Formula & Space group & System & Theory & Remark & Result & observed \\
\hline
UCu2Ge2 & I4/mmm, No. 139 & - & r2SCAN meta-GGA & - & density of states N(E) averaged over approximately E_F ± 0.2 eV 0.478 states/eV per atom; spin polarisation of the electronic states near the Fermi level 59.03 %; largest on-site spin moment 2.560 μB & ordered moment 1.6 μB (ThCr2Si2 type, for U) \\
W2Mo2S5Te3 & P3m1, No. 156 & under uniaxial strain of -2.4% in the [11-20] direction, other dimensions fixed & BEEF-vdW & - & energy relative to the unstrained structure 7.408 meV per atom; uniaxial normal stress (compression negative) -4.539 GPa & - \\
HfTiNi2Cu2In2 & I-4, No. 82 & - & GGA-PBEsol & - & density of states N(E) averaged over approximately E_F ± 0.4 eV 0.575 states/eV per atom; E − E(P-4m2 order, 100% unlike pairs) 126.4 meV per atom & - \\
C7H6N4Se3 & P-1, No. 2 & - & r2SCAN+D3(BJ) & - & ΔH_f 0.12 eV/atom & - \\
Fe2TlTe3 & Cmcm & spins up-down-up-down & AM05 & - & density of states N(E) averaged over approximately E_F ± 0.4 eV 0.675 states/eV per atom; largest on-site spin moment 2.052 μB; energy difference E − E(ferromagnetic start) -32.69 meV per Fe atom & - \\
SrCaPt6In4 & P6/mmm, No. 191 & - & HISS & - & volume 20.5 Å³/atom & - \\
LaLuCl2Br4 & C2, No. 5 & - & SevenNet-l3i5+D3(BJ) (machine-learned potential) & - & lowest optical phonon frequency at Γ (imaginary shown as negative) 12.15 cm^-1 & - \\
C18H12F4 & P-1 & - & r2SCAN+D3(BJ) & - & ΔH_f -0.27 eV/atom & - \\
NiNO2F6 & Cmmm, No. 65 & - & rev-vdW-DF2 & - & spin polarisation of the electronic states near the Fermi level -81.15 %; largest on-site spin moment 0.341 μB & - \\
SbBSe & R-3m, No. 166 & - & rVV10 & - & volume 19.8 Å³/atom & - \\
ordered In0.5Ga0.5Cl3 & C2, No. 5 & - & HSE06+D3 & - & theoretical minimum vertical band gap 5.279 eV; median photon energy hν for optical transitions 10.38 eV & - \\
PdAgZnCd & F-43m, No. 216 & - & GGA-PBEsol & - & volume 15.9 Å³/atom & - \\
La4PdO7 & C2/m, No. 12 & uniaxial strain ε = -1.5% along [100] & MACE-MPA-0+D3(BJ) (machine-learned potential) & - & volume 15.4 Å³/atom & unstrained La4PdO7 (C2/m): volume 15.51 Å³/atom (diffraction) \\
Zr2Ru3IrSi2Ge & Amm2, No. 38 & - & PET-OMat-S (machine-learned potential) & - & lowest optical phonon frequency at Γ (imaginary shown as negative) 68.61 cm^-1 & - \\
MgTiRh4Zn2 & P4/mmm, No. 123 & - & r2SCAN meta-GGA & - & a-axis length 4.272 Å; c lattice constant 6.074 Å; mass density 9.207 g/cm3; nearest-neighbor distance averaged over all atoms 2.613 Å; shortest bond length from Ti to its first coordination sphere 2.604 Å; longest Ti–X distance (X = first-shell neighbor) 2.604 Å & - \\
Te4As3PO2 & Cm, No. 8 & - & r2SCAN+D3(BJ) & - & hole effective mass m_h* harmonically averaged over directions 0.393 m₀ & - \\
ScV2O6 & C2/m, No. 12 & - & HSE06 hybrid DFT & - & largest on-site spin moment 0.549 μB & - \\
La2RhIn4Ge2 & I4/mmm, No. 139 & - & rev-vdW-DF2 & doubtful: it includes the strain energy of another functional's geometry & ΔH_f -0.57 eV/atom & - \\
GeSi2 & P-3m1, No. 164 & (0001) biaxial strain, ε = -2.4% & GGA-PBEsol & - & volume 20.2 Å³/atom & - \\
Rh5Ge & C2/m & - & GGA-PBEsol & - & mass density 11.97 g/cm3; nearest-neighbor distance averaged over all atoms 2.665 Å; a-axis length 4.644 Å; unit-cell parameter b 8.062 Å; c lattice constant 4.618 Å; conventional-cell β 109.6 ° & - \\
C4F12O5Sb2 & C2/c, No. 15 & - & r2SCAN+D3(BJ) & - & volume 13.9 Å³/atom & volume 14.76 Å³/atom (diffraction) \\
Cs2TeCl4Br2 & I4/mmm & - & r2SCAN meta-GGA & - & volume 34.3 Å³/atom & - \\
MgCuSTe & P4/mmm, No. 123 & - & HSE06 hybrid DFT & - & volume 19.9 Å³/atom & - \\
Sc8Pt4Cu2ZnCd & P2/m, No. 10 & (001) biaxial strain, ε = -1.6% & GGA-PBEsol & - & volume 17.3 Å³/atom & - \\